DFT results

* scheelite-type BaMoO4 (I41/a), Ag substituting for Mo, 1 in 4: B3LYP calculated largest spacing between adjacent energy levels near the Fermi level 1.879 eV, calculated highest occupied to lowest unoccupied eigenvalue gap 1.879 eV, net spin magnetization integrated over the cell 3 μB, largest on-site spin moment 0.777 μB [experiment: BaMoO4 (I41/a): optical gap 4.43 eV (at an unstated temperature, by optical absorption, on a single crystal)]